Relaxed structures from a DFT study of interstitial Co in CdS (P63mc)

They can include metastable forms and reference structures, such as a clean host or a free molecule. Learned potentials proposed many of the starting structures, and made any amorphous part.

A periodic cell (Cd24CoS24, charge +2, atomic moments summing to 2.8 μB), relaxed in HSE06 with forces of up to 0.11 eV/Å left:
49
Lattice="8.2872 0 -6.7361 -4.1436 7.1769 -6.7361 4.1436 7.1769 6.7361" pbc="T T T"
Cd 4.165 4.836 -10.094
Cd 2.003 8.316 -9.943
S 4.151 4.795 -7.573
S 6.244 8.302 -7.414
S 2.018 8.371 -7.443
Cd 6.233 5.888 -6.699
Cd 2.096 5.966 -6.691
Cd 4.145 9.556 -6.689
Cd 8.287 9.574 -6.668
Cd 6.287 13.193 -6.707
Cd 8.393 2.427 -6.022
S 4.246 2.408 -4.273
S -2.095 6.05 -4.262
S 2.143 5.997 -4.158
S 6.272 5.957 -4.177
S -0.024 9.549 -4.193
S 6.239 13.195 -4.184
S 4.157 9.568 -4.141
S 8.267 9.605 -4.139
S 8.314 2.391 -3.673
Cd 0 4.926 -3.581
Cd 4.205 4.771 -3.359
Cd 6.207 8.344 -3.352
Cd 2.07 8.406 -3.362
Cd -0.015 11.928 -3.356
Cd 4.2 11.957 -3.356
Cd 8.298 4.89 -3.173
Cd -1.946 8.321 -3.167
Co -0.03 2.354 -1.901
S 1.885 1.304 -0.899
S -0.014 4.54 -0.895
S 10.58 8.463 -0.878
S 4.162 4.764 -0.837
S 2.033 8.328 -0.805
S 6.269 8.344 -0.795
S -0.01 11.934 -0.834
S 4.141 11.99 -0.798
S 8.332 4.822 -0.681
Cd 4.146 9.547 -0.223
Cd 2.064 5.908 -0.088
Cd 8.36 9.583 -0.092
Cd 2.028 13.179 -0.08
Cd 4.082 2.404 0.017
Cd 6.204 5.952 0.057
S 2.055 5.891 2.469
S 4.153 9.562 2.539
S 6.22 5.931 2.59
Cd 6.379 8.328 3.148
Cd 1.957 8.255 3.173

A periodic cell (Cd24CoS24, charge +1, atomic moments summing to 1.9 μB), relaxed in HSE06:
49
Lattice="8.2872 0 -6.7361 -4.1436 7.1769 -6.7361 4.1436 7.1769 6.7361" pbc="T T T"
Co 4.19 7.197 -11.216
S 4.141 4.757 -7.515
S 6.243 8.35 -7.512
S 2.074 8.365 -7.515
Cd 6.222 5.947 -6.715
Cd 2.068 5.966 -6.714
Cd 4.163 9.549 -6.721
S 8.311 2.319 -4.259
S -2.108 6.008 -4.267
S 6.314 13.191 -4.267
S 4.137 2.412 -4.23
S 6.237 5.936 -4.191
S 2.055 5.997 -4.191
S 8.312 9.526 -4.227
S 0.062 9.581 -4.232
S 4.207 9.584 -4.197
Cd 0.018 4.762 -3.369
Cd 4.127 4.796 -3.381
Cd 8.323 4.783 -3.369
Cd 6.251 8.331 -3.381
Cd 2.131 8.395 -3.382
Cd 4.175 11.969 -3.379
Cd 6.106 1.26 -3.258
Cd -1.906 8.442 -3.25
Cd 8.313 11.811 -3.257
S 2.078 1.186 -0.901
S 8.297 4.74 -0.853
S -0.017 4.766 -0.853
S 4.146 4.765 -0.853
S 10.357 8.342 -0.897
S 2.081 8.356 -0.854
S 6.228 8.351 -0.853
S 0.019 11.94 -0.901
S 4.172 11.956 -0.861
Cd -0.004 2.362 -0.103
Cd 10.371 5.948 -0.106
Cd 2.071 5.96 -0.054
Cd 6.222 5.957 -0.053
Cd 4.154 9.551 -0.057
Cd 2.087 13.145 -0.111
Cd 4.113 2.384 -0.025
Cd 8.304 9.512 -0.023
Cd 0.041 9.579 -0.019
S 2.095 5.93 2.486
S 6.284 5.996 2.485
S 4.131 9.582 2.483
Cd 4.211 4.804 3.297
Cd 2.101 8.32 3.302
Cd 6.203 8.389 3.297
